Crystal & Space group & System & expt. & Functional & Remark & Result \\
\hline
double perovskite CoLa2MnO6 & P21/c, no. 14 & - & - & r²SCAN+U & - & average self-force constant of La 170 N/m; average self-force constant of Co 210 N/m; average self-force constant of Mn 447 N/m; average self-force constant of O 164 N/m \\
S6Sn2Te & P-31m, no. 162 & - & - & HSE06 + SOC & - & undoped electrical conductivity over relaxation time along the a axis at 900 K 0.0034 ×10¹⁸ per Ω m s; undoped conductivity σ along lattice vector c divided by scattering time τ at 900 K 0.0017 ×10¹⁸ per Ω m s \\
CaZn7O8 & P3m1 & - & - & r²SCAN & signs depend on the cell's orientation & r33 (electronic contribution) 3.90 pm/V; r51 (electronic contribution) -1.02 pm/V; r13 (electronic contribution) -1.02 pm/V; r22 (electronic contribution) 0.41 pm/V \\
Fe14O15 & P-1, no. 2 & - & - & r²SCAN+U & - & rms atomic displacement of iron per Cartesian direction at 298 K 0.073 Å; rms atomic displacement of oxygen per Cartesian direction at 298 K 0.077 Å \\
BaO6PtTe & P312, no. 149 & - & - & r²SCAN & - & rms atomic displacement of barium per Cartesian direction at 0 K 0.038 Å; rms atomic displacement of platinum per Cartesian direction at 0 K 0.027 Å; rms atomic displacement of tellurium per Cartesian direction at 0 K 0.029 Å; rms atomic displacement of oxygen per Cartesian direction at 0 K 0.056 Å \\
Mg3Si9B36C & R3m & electrons & - & r²SCAN + SOC & - & maximum S²σ/τ at 300 K 8.5 ×10¹⁰ W/(m K² s); maximum S²σ/τ at 600 K 21 ×10¹⁰ W/(m K² s); maximum S²σ/τ at 900 K 33 ×10¹⁰ W/(m K² s) \\
FeMo2O8Rb & P-3m1, no. 164 & - & - & r²SCAN+U & has imaginary modes & maximum imaginary frequency in the phonon spectrum (given as negative) -29 cm^-1; max. phonon frequency 990 cm^-1 \\
β-BaO14P4V2 & - & at 300 K & - & r²SCAN+U & - & cubic anharmonic force as a percentage of the harmonic force at classical thermal displacements 13; 100 × τ_4ph⁻¹/τ_total⁻¹ for heat-carrying modes 8; wave-like tunneling share of κL in percent 9 \\
scheelite O4SmV & - & hole transport & - & r²SCAN + SOC & - & Seebeck coefficient at 900 K and a carrier concentration of 1e+18 cm⁻³ 857 μV/K; Seebeck coefficient at 900 K and a carrier concentration of 1e+19 cm⁻³ 659 μV/K; Seebeck coefficient at 900 K and a carrier concentration of 1e+20 cm⁻³ 461 μV/K; Seebeck coefficient at 900 K and a carrier concentration of 1e+21 cm⁻³ 263 μV/K \\
CCaO3 & P-1, no. 2 & - & CCaO3 (Pnma): highest zone-centre phonon = 1575 cm⁻¹ (298 K, Raman spectroscopy) & r²SCAN & without LO-TO splitting & highest-frequency Γ mode without LO–TO splitting 1487 cm^-1 \\
NaO2Tb & I41/amd, no. 141 & - & - & r²SCAN & - & ion-clamped dielectric constant 3.54; phonon contribution to the static permittivity 15.7; refractive index (RI) 1.88; birefringence 0.019; sub-bandgap reflectance 0.094; αe 6.02 Å³ per formula unit \\
Ag3CuIn4Te8 & P-4 & - & - & r²SCAN+rVV10 & without LO-TO splitting & highest-frequency Γ mode without LO–TO splitting 176 cm^-1 \\